In2B3N4As [Imm2] was studied in LDA (remark: doubtful: the k-mesh, or the interpolation on it, may be too coarse), where its DOS within ~0.2 eV of E_F equals 0.210 states/eV per atom.
Ca4ZnPb2 [R-3m] was studied in PET-MAD-S 1.6 (machine-learned potential), where its formation enthalpy equals -0.6 eV per atom.
CaZnO2 [Pmmn] (+1.2% biaxial strain in the (001) plane) was studied in vdW-DF2 (remark: doubtful), where its harmonic mean of the directional hole effective masses equals 0.887 m₀.
InGaN2 [R-3m] was studied in LAK, where its average volume per atom equals 11 A^3/atom.
Sb2Te3 [R-3c] (+2% uniaxial strain along [1-100]) was studied in SevenNet-l3i5 (machine-learned potential), where its strain energy equals 0.446 meV/atom and its uniaxial stress (+ tensile, − compressive) equals 0.179 GPa.
Experimentally, GdTlS2 (R-3m) has a = 4.048, c = 22.4 Å (diffraction). Within PBEsol, GdTlS2 [R-3m] is found to have a cell length a of 4.006 Å, a unit-cell parameter c of 22.05 Å, a ρ of 6.921 g cm⁻³ and an average nearest-neighbor distance of 2.859 Å.
W2CrMn3 [R-3m] was studied in LDA (remark: doubtful: it includes the strain energy of another functional's geometry), where its formation enthalpy equals -0.1 eV per atom.
Sr3GeS [Pm-3m] was studied in PBEsol+SOC, where its average volume per atom equals 34 A^3/atom.
LuScSb [I4/mmm] was studied in LDA+U, where its DOS within ~0.2 eV of E_F equals 1.296 states/eV per atom.
SiCl2F3I [Cmce] (at 0.5 GPa) was studied in r2SCANh, where its calculated bandgap equals 2.9 eV.
Mg3FeO4 [Cmmm] was studied in PBEsol (remark: not the ground state), where its total magnetic moment per atom equals 0.0 μ_B/atom.
Within r2SCAN, CuAg3V4O12 [Immm] (-3% biaxial strain in the (001) plane) (remark: doubtful: the average over energy may be far from the value at the Fermi level itself, and can even change the other way) is found to have a DOS within ~0.4 eV of E_F of 0.310 states/eV per atom.
Within MACE-MPA-0 (machine-learned potential), MnCo8Pt2Pd [Amm2] is found to have an incompressibility of 190 GPa.
Within SevenNet-0+D3(BJ) (machine-learned potential), C10H8 [P21/c] (remark: without LO-TO splitting) is found to have a highest Γ-point phonon frequency of 3088 cm-1.
Within LAK, ScSn2TaO6 [P4/mmm] is found to have an effective mass of electrons of 0.28 m₀.
Within r2SCAN, Ba3Ag3Cd2InGe6 [F222] (+2.25% shear strain between [010] and [100]) is found to have a DOS within ~0.4 eV of E_F of 0.247 states/eV per atom, a strain energy of 1.581 meV/atom and a shearing stress (τ) of 0.930 GPa.
PbBi2S4 [R-3m] was studied in rev-vdW-DF2, where its calculated lowest direct bandgap equals 0.670 eV.
LaEuTi2O6 [P4/mmm] was studied in PBEsol, where its maximum local spin moment equals 6.560 Bohr magnetons.
In the lab, AgAlO2 (Pna21) shows a = 5.431, b = 6.98, c = 5.375 Å (diffraction, on the paper's own axes). beta-AgAlO2 (+0.5% biaxial strain in the (001) plane) was studied in r2SCAN, where its cell length a equals 5.419 Å, its b lattice parameter equals 7.003 Å, its unit-cell parameter c equals 5.391 Å, its ρ equals 5.417 g cm⁻³, its average nearest-neighbor distance equals 1.907 Å and its shortest O–neighbor distance in the first coordination shell equals 1.755 Å.
Experiment gives SnS2 (P-3m1) a density of 4.49 g/cm³. SnS2 [P42/nmc] was studied in rVV10, where its ρ equals 3.848 g cm⁻³, its average nearest-neighbor distance equals 2.461 Å, its cell length a equals 3.829 Å, its unit-cell parameter c equals 10.76 Å and its mean bond length between the Sn site and its 4 nearest neighbours equals 2.461 Å.
ordered Tl2CSe0.5S2.5 [C2] was studied in GLLB-SC (remark: doubtful), where its harmonic mean of the directional hole effective masses equals 1.542 m₀.
Within r2SCAN+rVV10, SnMoS2Se2 [C2/m] is found to have a DOS within ~0.2 eV of E_F of 0.535 states/eV per atom.
Mg3MnO4 [Pmmm] was studied in TASK, where its total magnetic moment per atom equals 0.0 μ_B/atom.
SrCuAsF [P4/nmm] was studied in HSE06 (remark: doubtful: it includes the strain energy of another functional's geometry), where its formation enthalpy equals -1.8 eV per atom.